Computed values

formula & symmetry & case & observed & method & result \\
\hline
GaP (gallium phosphide) & F-43m & on the lattice of GaAs & unstrained GaP (F-43m): shear modulus 56.5 GPa, Young's modulus 140 GPa, C11 140 GPa, C12 63.98 GPa (single crystal, 300 K), C44 71.6 GPa (293 K), Poisson's ratio 0.31 (single crystal) & MACE-MPA-0 (machine-learned potential) & shear modulus (Hill average) 36.23 GPa; Young's modulus (Hill average) 84.59 GPa; elastic constant C11 83.77 GPa; elastic constant C12 21.68 GPa; elastic constant C44 40.17 GPa; Poisson's ratio (Hill average) 0.167 \\
ordered In₀.₂Ga₀.₈As & I-4 & - & - & PET-OMat-S+D3(BJ) (machine-learned potential) & volume 24 Å³ per atom \\
YHg & Pm-3m & - & volume 24.96 Å³/atom (diffraction) & PET-OMat-S (machine-learned potential) & volume 26 Å³ per atom \\
Hf2ZrTiO8 & C2/m & -0.75% biaxial strain in the (001) plane & - & PET-OMAD-S+D3(BJ) (machine-learned potential) & volume 12 Å³ per atom \\